PET-OMat-S (machine-learned potential) predicts that CrCdInF₆ (P312) has an incompressibility of 30 GPa. HSE06 hybrid DFT predicts that BeMg₂ZnTe₄ (P4̄2m) has a polycrystalline longitudinal elastic wave velocity vl of 3.989 km/s, an isotropic aggregate VS of 2.112 km/s and a Debye characteristic temperature from elastic data of 227.7 K. DFT-LDA gives KBiSe₂ (R3m) a calculated Eg (direct) of 1.294 eV. Experimentally, KBiSe2 (alloy, Fm-3m) has a band gap of 0.84 eV (diffuse reflectance). DFT-LDA gives NaPt₃B (P6/mmm) a volume of 14.3 Å3/atom. Experiment gives NaPt3B (P6/mmm) a volume of 14.67 Å³/atom (diffraction).